DFT results

Within AM05, orthorhombic Ag₂SnSTe₂ [Cmc2₁, No. 36] is found to have a cell volume per atom of 30.0 Å3/atom. tetragonal SnSi₄ [I4̄m2, No. 119] was studied in LDA, where its cell volume per atom equals 22.3 Å3/atom. orthorhombic RbSc₂F₇ [Cmmm, No. 65] was studied in MS0, where its cell volume per atom equals 14.6 Å3/atom. monoclinic InSbTe₂Se [P2₁/m, No. 11] was studied in HSE06+D3(BJ), where its cell volume per atom equals 31.0 Å3/atom. Within PBEsol, Al5InAs6 [P-31m] (-2% uniaxial strain along [1-100]) is found to have a cell volume per atom of 18.8 Å3/atom. monoclinic Sr₂LuWO₆ [C2/m, No. 12] was studied in MS-B86bl, where its cell volume per atom equals 14.0 Å3/atom. Measurements on unstrained Bi3S3O2 (I4/mmm) find a volume of 20.31 Å³/atom (diffraction). tetragonal Bi₃S₃O₂ [I4/mmm, No. 139] (+1.5% [100] uniaxial strain) was studied in r2SCAN+D3(BJ)-ATM, where its cell volume per atom equals 20.7 Å3/atom. Within rVV10, triclinic CuC₂NH₂I [P1̄, No. 2] is found to have a cell volume per atom of 15.1 Å3/atom. tetragonal Y₂AsO₂ [I4/mmm, No. 139] was studied in optB88-vdW, where its cell volume per atom equals 18.2 Å3/atom. Within optB88-vdW, tetragonal YScZn₆ [P4/mmm, No. 123] is found to have a cell volume per atom of 17.1 Å3/atom. Within PET-OMat-S (machine-learned potential), CaPtFeSi2 [I-4m2] is found to have a cell volume per atom of 16.3 Å3/atom. As measured, CuNiSb2 (P-3m1) has a volume of 18.26 Å³/atom (diffraction). Within vdW-DF-C09, trigonal CuNiSb₂ [P3̄m1, No. 164] is found to have a cell volume per atom of 18.3 Å3/atom.